Crystal; Symmetry; lab value; Theory; Remark; Result
RbICl2; P63/mmc; RbICl2 (Pnma): formation enthalpy -491.3 kJ/mol (powder, reaction calorimetry with aqueous silver nitrate); r2SCAN+D4; doubtful: it includes the strain energy of another functional's geometry; E_f -1.35 eV atom⁻¹
Ag₂B; P3̄m1, #164; -; r2SCAN meta-GGA; -; c-axis resistivity–mean free path product 17.45 10⁻¹⁶ Ω m²